DFT results

Calculations on BaRuO$_{3}$ [R-3m] with r2SCAN meta-GGA yield an atomic volume of 14.1 A^3/atom.
Calculations on Nb$_{3}$Cu [P4/nmm] with r2SCAN meta-GGA yield an atomic volume of 16.6 A^3/atom.
Calculations on LaNiO$_{2}$(O$_{2}$) [P-1] with r2SCAN+U yield an atomic volume of 12.6 A^3/atom.
With optB88-vdW, we obtain for LiB2C2 [R-3m] an atomic volume of 8.4 A^3/atom.
Calculations on LiNiSn [F-43m] with r2SCAN+rVV10 yield an atomic volume of 17.0 A^3/atom.
With r2SCAN meta-GGA, we obtain for ZrBe2 [P6/mmm] an atomic volume of 13.7 A^3/atom.
Calculations on Pd$_{5}$Se$_{4}$ [P2$_{1}$/c] with r2SCAN meta-GGA yield an atomic volume of 18.8 A^3/atom.
Calculations on B$_{2}$SbAs [I-42d] with HSE06+D3 yield an atomic volume of 15.1 A^3/atom.
Calculations on Hf2Ta2Cu2Ge2Si4SeS [P4mm] with r2SCAN meta-GGA yield an atomic volume of 15.7 A^3/atom.
Calculations on Ca$_{4}$Al$_{6}$O$_{13}$ [I-43m] with DFT (PBEsol) yield an atomic volume of 14.7 A^3/atom. As measured, it has a volume of 15.12 Å³/atom (diffraction).
With r2SCAN meta-GGA, we obtain for Ti$_{3}$GaN [Pm-3m] an atomic volume of 13.7 A^3/atom.
With r2SCAN meta-GGA, we obtain for SrCoAs [P2$_{1}$3] an atomic volume of 23.2 A^3/atom.
Calculations on Ba$_{12}$Sr$_{4}$Ca$_{7}$Mo$_{8}$O$_{45}$(BO$_{3}$) [P1] with HSE06 hybrid DFT yield an atomic volume of 14.6 A^3/atom.
Calculations on NaSrCu$_{2}$ScTiS$_{6}$ [P2$_{1}$] with r2SCAN+rVV10 yield an atomic volume of 18.8 A^3/atom.
Calculations on Zr$_{8}$N$_{7}$ [Fm-3m] with r2SCAN meta-GGA yield an atomic volume of 12.9 A^3/atom.
Calculations on Mg$_{4}$Ti$_{3}$O$_{10}$ [P-1] with HSE06 hybrid DFT yield an atomic volume of 10.9 A^3/atom.
With r2SCAN meta-GGA, we obtain for NaU$_{2}$Hf$_{4}$P$_{7}$ [P-6m2] an atomic volume of 20.1 A^3/atom.
With HSE06+D3, we obtain for KMo$_{2}$O$_{4}$F$_{5}$ [Pmn2$_{1}$] an atomic volume of 14.4 A^3/atom.
Calculations on Pb$_{5}$Hf$_{4}$ZrO$_{15}$ [R3m] with r2SCAN meta-GGA yield an atomic volume of 14.5 A^3/atom.
Calculations on BiAl(BO3)2 [R-3] with r2SCANh yield an atomic volume of 10.1 A^3/atom.
With r2SCAN0, we obtain for Cs3BS3 [R-3c] an atomic volume of 37.1 A^3/atom. In the lab, Cs3BS3 (P21/c) shows a volume of 33.02 Å³/atom (diffraction).
Calculations on PbCdTeO$_{6}$ [P-31c] with r2SCAN+rVV10 yield an atomic volume of 13.2 A^3/atom.
With r2SCAN meta-GGA, we obtain for CuCr$_{2}$As$_{2}$S$_{4}$ [P3m1] an atomic volume of 18.4 A^3/atom.
Calculations on RbNaCa2Re2O10 [P4/nmm] with r2SCAN meta-GGA yield an atomic volume of 17.4 A^3/atom.
Calculations on MoCoB4 [Pmma] with r2SCAN meta-GGA yield an atomic volume of 8.6 A^3/atom.
With r2SCAN meta-GGA, we obtain for Tm$_{6}$Ni$_{13}$Zn$_{3}$ [R-3m] an atomic volume of 15.2 A^3/atom.
Calculations on Rb$_{2}$NaGdH$_{6}$ [Fm-3m] with HSE06 hybrid DFT yield an atomic volume of 19.0 A^3/atom.
With r2SCAN meta-GGA, we obtain for InSnTaS6 [P312, #149] an atomic volume of 23.9 A^3/atom.
Calculations on ordered Ga$_{0.5}$Al$_{0.5}$N [F-43m] with r2SCAN meta-GGA yield an atomic volume of 10.9 A^3/atom.
Calculations on LiFeIr$_{3}$Al [P-6] with r2SCAN meta-GGA yield an atomic volume of 13.4 A^3/atom.
With r2SCAN meta-GGA, we obtain for RbNbTe$_{2}$ [P6$_{3}$/mmc] an atomic volume of 29.7 A^3/atom.
Calculations on Pb3V2O9 [P21/m] with r2SCAN+U yield an atomic volume of 15.2 A^3/atom.